compound  symmetry  system  experimental value  functional  computed bandgap energy [eV]
NiPdF4  P21/c  -  -  r2SCAN  1.7
Hf2LaS6Tl  Pmc21  -  -  HSE06  1.7
Bi4PbS3Te4  P-3m1  -  -  HSE06  0.7
CeRuGe  P4/nmm  -  -  r2SCAN  0.0
BaO6PbSeSi  P1  -  -  HSE06  4.9
K5O3Rb  R-3m  -  -  HSE06  1.9
VCoB2  Amm2  no spin  -  r2SCAN  0.0
boehmite (AlHO2)  Cmc21  -  -  HSE06  7.3
Cs2I9Tl7  Fmmm  -  -  PBE  2.7
PbICl  Pnma  -  -  HSEsol  3.4
Ba2CdSb2  Cmc21  -  -  r2SCAN+rVV10  0.8
AsAt3Ba3  P21/m  -  -  HSE06  2.2
Tl2O3  Fddd  -  Tl2O3 (Ia-3): optical gap 1.6 eV  HSE06  0.5
Be4NbTa  Immm  -  -  r2SCAN  0.0
γ-InSe  -  -  band gap 1.29 eV (γ)  HSE06  1.1
HfMgN2  I41/amd  -  -  HSE06  1.8
Ag2GeIn2Se6  Cc  -  band gap 1.62 eV (100 K, optical absorption edge)  DD-RSH-CAM with spin-orbit coupling  1.7
AsMg2N3  Cc  -  -  an optimally tuned hybrid with spin-orbit coupling  4.2
Ca2Cl2S  P-3m1  -  -  evGW0  6.6
GePb4Te5  R-3m  -  -  HSE06  1.0
Ca3F3N  Pm-3m  -  -  HSE06  3.4
MnAuCl5  I4  -  -  r2SCAN+U  1.0
MoTeS  F-43m  -  -  r2SCAN+D4  0.0
PbCO3  P21/m  -  PbCO3 (Pnma): band gap 4.4 eV  r2SCAN+rVV10  4.2